With PBE+D3(BJ), we obtain for Be$_2$HgCdS$_4$ [P3m1, No. 156] a theoretical energy gap of 0.94 eV.
Calculations on a NiPdFe(010) slab [Imm2, No. 44] (5.3 Å film) with BLYP yield a theoretical energy gap of 0.00 eV.
Experimentally, GeSe (Pnma) has a band gap of 1.13 eV (single crystal, room-temperature absorption). Calculations on rhombohedral GeSe [R3m] with PBE0@PBE yield a theoretical energy gap of 1.42 eV.
In experiments on SnZnO3 (phase not stated), the band gap is 3.5 eV (1e+20 carriers per cm³). Calculations on a SnZnO$_3$(001) slab [C2/m, No. 12] (7.7 Å film) with DFT-PBE yield a theoretical energy gap of 1.66 eV.
Calculations on a Li$_2$ClF(110) slab [P4/mmm, No. 123] (9.5 Å film) with DFT-PBE (remark: doubtful: the cells may differ in a second way, such as a distortion that only some of them made, so their differences needn't come from the stated change) yield a theoretical energy gap of 6.31 eV.
With DFT-PBE, we obtain for an AlGaPSb(11-20) slab [R3m, No. 160] (8.2 Å film) a theoretical energy gap of 0.92 eV.
Calculations on V$_2$MgO$_6$ [Amm2, No. 38] with DFT-r2SCAN yield a theoretical energy gap of 2.35 eV.
With HSE03, we obtain for a 2D form of Tl$_2$HF a theoretical energy gap of 1.90 eV.
As measured, bulk Au (phase not stated) has a band gap of 0 eV (a metal, no gap). With PBE+D3, we obtain for a bcc Au(111) slab (17.8 Å film) a theoretical energy gap of 0.00 eV.
With DFT-PBE, we obtain for a Mo$_2$WTa$_2$(100) slab [C2/m, No. 12] (6.5 Å film) a theoretical energy gap of 0.00 eV.
With HSE06@PBE, we obtain for Cd$_3$Na$_2$S$_4$ [P-43m, No. 215] a theoretical energy gap of 2.33 eV.
Calculations on PdIr [R-3m] with r²SCAN+SOC yield a theoretical energy gap of 0.00 eV.
Calculations on the (11-20) surface of AgCoO2 [R-3m] (8.5 Å film) with r²SCAN0 (remark: doubtful: the step to a band edge, which was taken from another method's bands, may not hold here) yield a theoretical energy gap of 3.17 eV.
With DFT-r2SCAN, we obtain for a CrSi2-type Sn$_2$Hf(0001) slab (10.1 Å film) a theoretical energy gap of 0.00 eV.
Calculations on Cu$_4$CdMg [I-4m2, No. 119] with DFT-PBEsol yield a theoretical energy gap of 0.00 eV.
Calculations on Zn$_5$MgO$_6$ [P31m, No. 157] with HSE06@PBE yield a theoretical energy gap of 2.86 eV.
With HSE06@PBE, we obtain for a 2D form of PtSnS$_2$Se$_2$ [Pm, No. 6] (1 layer) a theoretical energy gap of 1.58 eV.
Calculations on ScSbSe$_2$Te [R3m, No. 160] with DFT (LDA) yield a theoretical energy gap of 0.24 eV.
In experiments on bulk BeO (P63mc), the band gap is 10.59 eV (ground-state structure, not zinc-blende; at Γ). Calculations on a wurtzite BeO(10-10) slab (11.7 Å film) with HSE06@PBE yield a theoretical energy gap of 7.33 eV.
Calculations on an AlCu$_3$(100) slab [Pmmn, No. 59] (8.5 Å film) with DFT-r2SCAN yield a theoretical energy gap of 0.00 eV.
Calculations on ZnHgS2 [P-4m2] with r²SCAN0 yield a theoretical energy gap of 2.52 eV.
Calculations on Ti$_3$Zn$_2$O$_8$ [R-3m, No. 166] with DFT-HSE06 yield a theoretical energy gap of 3.51 eV.
With DFT-PBEsol, we obtain for a Cu$_2$InSb(11-20) slab [P-6m2, No. 187] (12.6 Å film) a theoretical energy gap of 0.00 eV.
In the lab, Ga2O3 (C2/m) shows a band gap of 4.9 eV (monoclinic). With HSE06@PBE, we obtain for β-Ga2O3 [C2/m] a theoretical energy gap of 3.99 eV.
Calculations on a 2D form of GaInS$_2$ [R3m, No. 160] (4 layers) with PBE0@PBE yield a theoretical energy gap of 2.33 eV.
Experiment gives In0.5Al0.5P (zincblende random alloy, F-43m) a smallest direct gap of 2.6 eV (film, low-temperature optical absorption). Calculations on the (11-20) surface of CuPt-ordered InAlP2 [R3m] (4.0 Å film) with HSE06@PBE yield a theoretical energy gap of 2.74 eV.
Experimentally, bulk CdSe (α, P63mc) has a band gap of 1.74 eV (298 K). With HSE06@PBE, we obtain for the (10-10) surface of wurtzite CdSe [P63mc] (7.4 Å film) a theoretical energy gap of 2.13 eV.
In experiments on InSe (gamma, layered, R3m), the optical gap is 1.9 eV (few layers, 2 layers, photoluminescence). With HSE06@PBE, we obtain for a sheet of monoclinic InSe [C2/m] (1 layer) a theoretical energy gap of 2.39 eV.
Calculations on the (11-20) surface of FeCo2 [P-3m1] (6.2 Å film) with DFT (LDA) yield a theoretical energy gap of 0.00 eV.
In experiments on bulk CaZn2Sb2 (P-3m1), the band gap is 0.26 eV (polycrystal, thermal gap from the Seebeck maximum). With optB86b-vdW, we obtain for the (10-11) surface of CaZn2Sb2 [P-3m1] (13.8 Å film) a theoretical energy gap of 0.31 eV.
Experiment gives AlGaO3 (alloy, R-3c) a band gap of 6.45 eV (film, XPS energy-loss onset). Calculations on AlGaO$_3$ [R32, No. 155] with HSE06@PBE yield a theoretical energy gap of 5.85 eV.
With DFT-PBEsol, we obtain for Zn$_2$SrBaO$_2$S$_2$ [Amm2, No. 38] a theoretical energy gap of 2.25 eV.